Calculated properties

At the DFT (r2SCAN) level, Li2GaAlTe4 (I-4) shows a band gap E_g neglecting spin-orbit coupling (r2SCAN) of 2.03 eV.
At the DFT (r2SCAN) level, Li2CaTiO4 (I-42m) shows a band gap E_g neglecting spin-orbit coupling (r2SCAN) of 4.98 eV.
Measurements on BaPd(IO3)4 (P1) find a band gap of 1.97 eV (UV-vis diffuse reflectance). According to DFT (r2SCAN), BaPd(IO3)4 (P1) has a band gap E_g neglecting spin-orbit coupling (r2SCAN) of 2.35 eV.
At the DFT (r2SCAN) level, C12H10BiCl3N2 (P-1) shows a band gap E_g neglecting spin-orbit coupling (r2SCAN) of 2.46 eV.
According to DFT (r2SCAN), KYSiS4 (P21) has a band gap E_g neglecting spin-orbit coupling (r2SCAN) of 3.22 eV.
At the DFT (r2SCAN) level, BiCuO2 (P63/mmc) shows a band gap E_g neglecting spin-orbit coupling (r2SCAN) of 0.61 eV.
At the DFT (r2SCAN) level, MgGeWO6 (P-31c) shows a band gap E_g neglecting spin-orbit coupling (r2SCAN) of 2.89 eV.
At the DFT (r2SCAN) level, NaCaHgSb (F-43m) shows a band gap E_g neglecting spin-orbit coupling (r2SCAN) of 0.73 eV.
At the DFT (r2SCAN) level, lithium tartrate (C2) shows a band gap E_g neglecting spin-orbit coupling (r2SCAN) of 5.04 eV.
At the DFT (r2SCAN) level, ordered Ba0.5Ca0.5Se (P63/mmc) shows a band gap E_g neglecting spin-orbit coupling (r2SCAN) of 2.14 eV.
At the DFT (r2SCAN) level, Pb3ZrTi2O9 (Cm) shows a band gap E_g neglecting spin-orbit coupling (r2SCAN) of 2.48 eV.
At the DFT (r2SCAN) level, ordered SrI0.5Br1.5 (R-3m) shows a band gap E_g neglecting spin-orbit coupling (r2SCAN) of 4.58 eV.
According to DFT (r2SCAN), Ba5Sb3F (I4/mcm) has a band gap E_g neglecting spin-orbit coupling (r2SCAN) of 0.91 eV.
At the DFT (r2SCAN) level, Cs2LiCl3 (Cmcm) shows a band gap E_g neglecting spin-orbit coupling (r2SCAN) of 6.00 eV.
According to DFT (r2SCAN), KAtO3 (R3m) has a band gap E_g neglecting spin-orbit coupling (r2SCAN) of 1.66 eV.
In experiments on MnP4 (C2/c), the band gap is 0.28 eV (monoclinic 8-layer (8L), single crystal, thermal gap, twice the resistivity activation energy, resistivity vs temperature). At the DFT (r2SCAN) level, 8-manganese tetraphosphide (C2/c) shows a band gap E_g neglecting spin-orbit coupling (r2SCAN) of 0.72 eV.
According to DFT (r2SCAN), Sr4N2ClF (R-3m) has a band gap E_g neglecting spin-orbit coupling (r2SCAN) of 2.11 eV.
At the DFT (r2SCAN) level, BaTcO4Cl (C2/m) shows a band gap E_g neglecting spin-orbit coupling (r2SCAN) of 2.08 eV.
At the DFT (r2SCAN) level, C14H9BrOS (P21) shows a band gap E_g neglecting spin-orbit coupling (r2SCAN) of 3.33 eV.
At the DFT (r2SCAN) level, K3Ac2InS6 (C2/m) shows a band gap E_g neglecting spin-orbit coupling (r2SCAN) of 2.46 eV.
According to DFT (r2SCAN), C5H9O4PS (Pna21) has a band gap E_g neglecting spin-orbit coupling (r2SCAN) of 5.91 eV.
At the DFT (r2SCAN) level, C3H14F2N2O13S2U2 (P21) shows a band gap E_g neglecting spin-orbit coupling (r2SCAN) of 2.64 eV.
According to DFT (r2SCAN), Rb2HfGe3O9 (P63/m) has a band gap E_g neglecting spin-orbit coupling (r2SCAN) of 4.41 eV.
According to DFT (r2SCAN), paracelsian-type SrGa2Si2O8 has a band gap E_g neglecting spin-orbit coupling (r2SCAN) of 4.77 eV.
At the DFT (r2SCAN) level, HgBrCl (P21/m) shows a band gap E_g neglecting spin-orbit coupling (r2SCAN) of 2.63 eV.
At the DFT (r2SCAN) level, LiTlCaO3 (P21/m) shows a band gap E_g neglecting spin-orbit coupling (r2SCAN) of 1.57 eV.
According to DFT (r2SCAN), CsIrPbH6 (P3m1) has a band gap E_g neglecting spin-orbit coupling (r2SCAN) of 2.36 eV.
According to DFT (r2SCAN), LiSrTa2O6(OH) (Ama2) has a band gap E_g neglecting spin-orbit coupling (r2SCAN) of 2.93 eV.
According to DFT (r2SCAN), Ag2SiSe3 (Cmc21) has a band gap E_g neglecting spin-orbit coupling (r2SCAN) of 0.95 eV.
According to DFT (r2SCAN), C15H11CrNO3 (P-1) has a band gap E_g neglecting spin-orbit coupling (r2SCAN) of 3.03 eV.
At the DFT (r2SCAN) level, Ag2HfF6 (P-62m) shows a band gap E_g neglecting spin-orbit coupling (r2SCAN) of 3.02 eV.
According to DFT (r2SCAN), Sr3BiI3 (Pm-3m) has a band gap E_g neglecting spin-orbit coupling (r2SCAN) of 1.54 eV.